Simulation summary

## BaInGa3 (I-4m2), under biaxial strain of +3% in the (001) plane, other dimensions fixed
DFT-PBEsol results
density of states N(E) averaged over approximately EF ± 0.2 eV: 0.288 states/eV per atom
ΔE vs. the undeformed cell: 12.83 meV per atom
mean in-plane stress σ∥ (positive = tensile): 2.744 GPa

## Cr2InGaO6 (Pm)
PBEsol+SOC results
density of states N(E) averaged over approximately EF ± 0.2 eV: 0.104 states/eV per atom
maximum spin magnetic moment on a single atom: 2.875 Bohr magnetons
maximum absolute site-resolved orbital moment m_orb: 0.031 Bohr magnetons

## HfZr2S2Se2Te2 (Cm)
optB88-vdW results
density of states N(E) averaged over approximately EF ± 0.2 eV: 0.152 states/eV per atom

## L10 NiFe, uniaxial [100] strain of +3%, laterally clamped
DFT-PBEsol results
density of states N(E) averaged over approximately EF ± 0.2 eV: 0.653 states/eV per atom
average electron speed at the Fermi level: 4.419 10⁵ m/s
spin polarisation near the Fermi level: -42.44 %
maximum spin magnetic moment on a single atom: 2.655 Bohr magnetons
uniaxial normal stress (compression negative): 10.82 GPa
experiment: unstrained NiFe (alloy, Fm-3m): ordered moment 2.6 μB (for Fe, neutron diffuse scattering)

## Co2AlGa2 (P-3m1)
rSCAN results
density of states N(E) averaged over approximately EF ± 0.2 eV: 0.774 states/eV per atom

## Rh2Cu (I4/mmm), cell parameters taken from Au2Cu
DFT-PBEsol results
density of states N(E) averaged over approximately EF ± 0.2 eV: 1.695 states/eV per atom
average electron speed at the Fermi level: 2.540 10⁵ m/s
isotropically averaged Drude plasma energy: 4.981 eV
ħω_p,ab: 5.189 eV
free-carrier plasma energy in the c direction: 4.537 eV
ρ × λ (directional average): 6.542 10⁻¹⁶ Ω m²

## rock-salt TiN
rSCAN results
density of states N(E) averaged over approximately EF ± 0.2 eV: 0.404 states/eV per atom
average electron speed at the Fermi level: 7.329 10⁵ m/s
isotropically averaged Drude plasma energy: 7.868 eV
ρ × λ (directional average): 6.032 10⁻¹⁶ Ω m²
experiment: plasma energy 7 eV

## ordered W0.5Mo0.5Pt (P4/mmm), cell parameters taken from WMoRh2
DFT (LDA) results
density of states N(E) averaged over approximately EF ± 0.2 eV: 0.959 states/eV per atom
average electron speed at the Fermi level: 3.838 10⁵ m/s

## Ir5Tl (Cmmm), on the lattice of Pt5Tl
BLYP results
density of states N(E) averaged over approximately EF ± 0.2 eV: 1.442 states/eV per atom

## PtZnAg2 (P-6m2), on the lattice of PtAuAg2
SOGGA results
density of states N(E) averaged over approximately EF ± 0.2 eV: 0.366 states/eV per atom
isotropically averaged Drude plasma energy: 6.879 eV
ħω_p,ab: 7.528 eV
free-carrier plasma energy in the c direction: 5.351 eV
ρ × λ (directional average): 9.692 10⁻¹⁶ Ω m²
basal-plane ρλ: 8.111 10⁻¹⁶ Ω m²

## NbO (Pm-3m), uniaxially strained by +1% along [111]
hybrid DFT (HSE06) results
density of states N(E) averaged over approximately EF ± 0.2 eV: 0.233 states/eV per atom
ΔE vs. the undeformed cell: 1.337 meV per atom
uniaxial normal stress (compression negative): 3.529 GPa

## ScZrRhCu (F-43m)
hybrid DFT (HSE06) results
density of states N(E) averaged over approximately EF ± 0.2 eV: 0.570 states/eV per atom
average electron speed at the Fermi level: 4.905 10⁵ m/s
G_VRH: 44.01 GPa
isotropic Young's modulus in the Voigt–Reuss–Hill (VRH) scheme: 119.1 GPa
elastic constant C11: 189.4 GPa
elastic constant C12: 108.3 GPa

## Ca3InO (Pm-3m), at 2 gigapascals
LAK results
density of states N(E) averaged over approximately EF ± 0.2 eV: 0.613 states/eV per atom

## ZrZn3 (Pm-3m)
HSEsol results
density of states N(E) averaged over approximately EF ± 0.2 eV: 0.535 states/eV per atom
average electron speed at the Fermi level: 5.362 10⁵ m/s

## Y4Ga2O (I4/mmm)
DFT (r2SCAN) results
remark: doubtful: the average over energy may be far from the value at the Fermi level itself, and can even change the other way
density of states N(E) averaged over approximately EF ± 0.2 eV: 0.334 states/eV per atom

## Ca2DyS3 (P-3m1)
DFT (r2SCAN) results
density of states N(E) averaged over approximately EF ± 0.2 eV: 0.994 states/eV per atom
spin polarisation near the Fermi level: -82.90 %
maximum spin magnetic moment on a single atom: 4.428 Bohr magnetons

## Ta2W2Cu (I4/mmm)
DFT-PBEsol results
density of states N(E) averaged over approximately EF ± 0.2 eV: 0.619 states/eV per atom
G_VRH: 86.41 GPa
isotropic Young's modulus in the Voigt–Reuss–Hill (VRH) scheme: 232.0 GPa
elastic constant C11: 349.4 GPa
elastic constant C12: 212.7 GPa
elastic constant C13: 196.1 GPa

## Ta2Pd (I4/mcm)
r2SCAN+rVV10 results
density of states N(E) averaged over approximately EF ± 0.2 eV: 0.860 states/eV per atom
energy relative to the P4/nmm phase: 172.7 meV per atom

## In4LaY (F-43m)
mBEEF results
density of states N(E) averaged over approximately EF ± 0.2 eV: 0.524 states/eV per atom

## Sc3WRu4 (P4/mmm)
DFT (LDA) results
density of states N(E) averaged over approximately EF ± 0.2 eV: 0.446 states/eV per atom

## Au2Al3 (P-3m1)
HSE12s results
density of states N(E) averaged over approximately EF ± 0.2 eV: 0.261 states/eV per atom

## SiTe2F5 (C2/m)
DFT (r2SCAN) results
density of states N(E) averaged over approximately EF ± 0.2 eV: 0.193 states/eV per atom

## Ba2CuAu (R3m)
DFT (LDA) results
density of states N(E) averaged over approximately EF ± 0.2 eV: 0.645 states/eV per atom
average electron speed at the Fermi level: 3.729 10⁵ m/s

## La2PdIrAl4 (Amm2)
r2SCAN+SOC results
density of states N(E) averaged over approximately EF ± 0.2 eV: 0.668 states/eV per atom